Computed values

Compound, Symmetry, System, Theory, Cell volume per atom [Å3/atom], experiment
orthorhombic HRhS₂, "Pmn2₁, #31", -, r2SCAN+D3(BJ), 16, -
Pb2SnS3, Immm, +0.5% biaxial strain in the (010) plane, hybrid DFT (HSE06), 26, -
trigonal RuSrTeO₆, "P312, #149", at a pressure of 5 GPa, optB88-vdW, 14, -
chalcopyrite ZnGeAs2, I-42d, -, PET-OMAD-S (machine-learned potential), 22, volume = 22.40 Å³/atom (diffraction)
tetragonal Ni₂NbTi₃, "P4/mmm, #123", -, DFT (PBEsol), 14, -
monoclinic PbSnSi₂O₈, "P2/m, #10", -, DFT (PBEsol), 10, -
MoAl5, Amm2, -, SOGGA11, 16, MoAl5 (R-3c): volume = 15.47 Å³/atom (diffraction)
PdAuNiSn2, P3m1, +0.5% biaxial strain in the (10-10) plane, DFT (PBEsol), 18, -
monoclinic Mg₃BeTe₄, "Cm, #8", uniaxial [010] strain of -1.5%, DFT (r2SCAN), 31, -
tetragonal NiMn₂Si, "P4/mmm, #123", -, DFT (PBEsol), 11, -
rhombohedral GaIn₃Sc₃N₇, "R3m, #160", -0.5% isotropic strain within the (0001) plane, DFT (PBEsol), 11, -
monoclinic ScSb₂Se₂S₂Br, "C2/m, #12", uniaxial [010] strain of +1%, SevenNet-0+D3(BJ) (machine-learned potential), 24, -
rhombohedral CdCN₂, "R3̄m, #166", -, DFT (PBEsol), 13, volume = 13.10 Å³/atom (diffraction)
In4N3Sb, P3m1, -, BEEF-vdW, 21, -
tetragonal ordered Mg₀.₅Zn₀.₅S, "P4̄m2, #115", +2% isotropic strain within the (001) plane, DFT (r2SCAN), 21, -
cubic AgY₂Mg, "Fm3̄m, #225", -, hybrid DFT (HSE06), 26, -